First-principles data

According to optB88-vdW, monoclinic WHfS<sub>2</sub>Se<sub>2</sub> [#6] (using the WMoS<sub>2</sub>Se<sub>2</sub> cell parameters) has an electronic density of states near the Fermi level (within about 0.4 eV) of 0.506 states/eV per atom. According to PET-OMAD-S+D3(BJ) (machine-learned potential), cubic titanium(IV) sulfide ((001) in-plane biaxial strain of +2.25%) has an elastic strain energy of 4.191 meV/atom and a direction-averaged in-plane stress σ<sub>ip</sub> (positive for tension) of 1.669 GPa. According to PBE+D3(BJ), trigonal Sb<sub>2</sub>AlAs<sub>3</sub> [#156] (remark: doubtful: it relaxed to a cell whose proportions differ from the given one's by over 8%) has a V/N of 28.8 A^3/atom. At the GGA-PBE level, TaNbO5 [Pmn21] shows a V/N of 14.2 A^3/atom. At the r²SCAN+rVV10 level, 1T-platinum(IV) sulfide shows a bulk modulus B of 50 GPa. At the PBE+D3(BJ) level, tetradymite-type Sb2SeTe2 [R-3m] (+0.8% biaxial strain in the (0001) plane) shows an elastic strain energy of 0.918 meV/atom and a direction-averaged in-plane stress σ<sub>ip</sub> (positive for tension) of 0.648 GPa. At the rev-vdW-DF2 level, tetragonal PbSnO<sub>3</sub> (lead metastannate) [#99] (remark: doubtful; without LO-TO splitting) shows a top zone-centre optical mode of 635 cm-1. According to optB88-vdW, hexagonal Al<sub>2</sub>NP [#187] (remark: doubtful: it includes the strain energy of another functional's geometry) has an enthalpy of formation of -0.09 eV atom⁻¹. According to GGA-PBEsol, monoclinic MgSiO<sub>3</sub> (magnesium metasilicate) [#8] ((100) in-plane biaxial strain of +1.5%) has a V/N of 9.9 A^3/atom. In the lab, unstrained MgSiO3 (Pbca) shows a volume of 10.42 Å³/atom (diffraction). At the GGA-PBE level, CoPd [P-6m2] shows a total magnetic moment per atom of 1.14 μB per atom. Experiment gives CoPd (Fm-3m) a saturation moment per atom of 1.16 μB (extrapolated to 0 K and infinite field, magnetic induction). At the r²SCAN level, YGdO3 [P3m1] shows a theoretical VBM–CBM gap of 4.43 eV. According to r²SCAN, a sheet of In3GaSe3S (-2.4% biaxial strain in its plane) (remark: doubtful) has an ionisation energy of 6.01 eV. At the GGA-PBE level, merenskyite (palladium ditelluride) ((0001) in-plane biaxial strain of +3.6%) shows a V/N of 26.9 A^3/atom. In the lab, unstrained PdTe2 (P-3m1) shows a volume of 23.90 Å³/atom (113 K, diffraction). At the GW (G0W0 from PBE) level, rhombohedral TiSiC<sub>2</sub> [#160] shows a theoretical E<sub>g</sub> (direct) of 1.936 eV. At the PET-OMat-S (machine-learned potential) level, rhombohedral Sn<sub>2</sub>Ge<sub>3</sub> (tin germanide) [#166] ((0001) in-plane biaxial strain of -1.6%) shows an elastic strain energy of 5.106 meV/atom and a direction-averaged in-plane stress σ<sub>ip</sub> (positive for tension) of -1.806 GPa. At the SevenNet-l3i5 (machine-learned potential) level, tetragonal Fe-Co-Ni compound Fe<sub>3</sub>Co<sub>2</sub>Ni [#123] shows an enthalpy of formation of -0.12 eV atom⁻¹. At the GGA-PBEsol level, monoclinic Cs<sub>4</sub>SnTeS<sub>3</sub> [#9] shows a D<sub>calc</sub> of 4.057 g cm⁻³, a mean NN distance of 2.916 Å, a unit-cell parameter a of 17.27 Å, a unit-cell parameter b of 10.23 Å, a cell parameter along the c axis of 9.836 Å and a conventional-cell β of 124.6 °. According to r²SCAN+rVV10, orthorhombic germanium monoselenide (remark: doubtful: it includes the strain energy of another functional's geometry) has an enthalpy of formation of -0.19 eV atom⁻¹. When GeSe (Pnma) is measured, the formation enthalpy is -50.3 kJ/mol, or -0.26066 eV/atom (298.15 K). At the DFT-LDA level, hexagonal SiC (carborundum) [#194] (+1% uniaxial strain parallel to [11-20]) shows a theoretical VBM–CBM gap of 0.00 eV. Experimentally, unstrained SiC (hexagonal, c = 1.5117 nm, P63mc) has a band gap of 2.86 eV (300 K). According to PBE0@PBE, trigonal Mo<sub>2</sub>SeTe<sub>3</sub> [#156] (external pressure of 2 GPa) has a theoretical E<sub>g</sub> (direct) of 2.097 eV. At the PET-OMat-S (machine-learned potential) level, rhombohedral Mg-Y-Sc-Rh compound MgY<sub>4</sub>ScRh<sub>2</sub> [#166] shows an enthalpy of formation of -0.29 eV atom⁻¹. According to GGA-PBE, 2H delafossite GaCuO<sub>2</sub> has a static relative permittivity of 10.6. At the GGA-PBEsol level, orthorhombic GaAlN<sub>2</sub> (gallium aluminum nitride) [#31] ((100) in-plane biaxial strain of +3%) shows a conduction-band effective mass of 0.23 m₀. At the r²SCAN+rVV10 level, WMoSe4 [P-6m2] shows a conduction-band effective mass of 0.55 m₀. According to rigid-ion Morse (force field), SrAl2TiO6 [I-42m] (remark: doubtful: it relaxed to a cell whose proportions differ from the given one's by over 8%) has a V/N of 10.5 A^3/atom. According to GGA-PBE, CsCl-type caesium iodide (external pressure of 8 GPa) (remark: doubtful) has a hole eff. mass (directional harmonic avg.) of 0.585 m₀. According to GGA-PBEsol, PdCuSn8 [C222] has an enthalpy of formation of -0.12 eV atom⁻¹. According to GGA-PBE, tetragonal LuHgAlC<sub>2</sub> (lutetium mercury aluminum carbide) [#115] (remark: doubtful: the gap is so narrow that the bands may be crossed or inverted) has a theoretical VBM–CBM gap of 0.12 eV. At the GGA-PBEsol level, cubic CuGa<sub>5</sub>Se<sub>8</sub> (copper gallium selenide) [#216] shows an enthalpy of formation of -0.44 eV atom⁻¹. At the PW91 level, tetragonal TaSbO<sub>5</sub> [#107] shows a frequency of the lowest Γ-point optical mode (negative values denote imaginary frequencies) of -153.6 cm-1. At the GW (G0W0 from PBE) level, rhombohedral ScInN<sub>2</sub> (scandium indium nitride) [#166] ((10-10) in-plane biaxial strain of +2%) shows a theoretical E<sub>g</sub> (direct) of 2.639 eV. According to PET-OMat-S (machine-learned potential), RuCoNi [P3m1] (+1% biaxial strain in the (0001) plane) has an elastic strain energy of 3.529 meV/atom and a direction-averaged in-plane stress σ<sub>ip</sub> (positive for tension) of 4.580 GPa.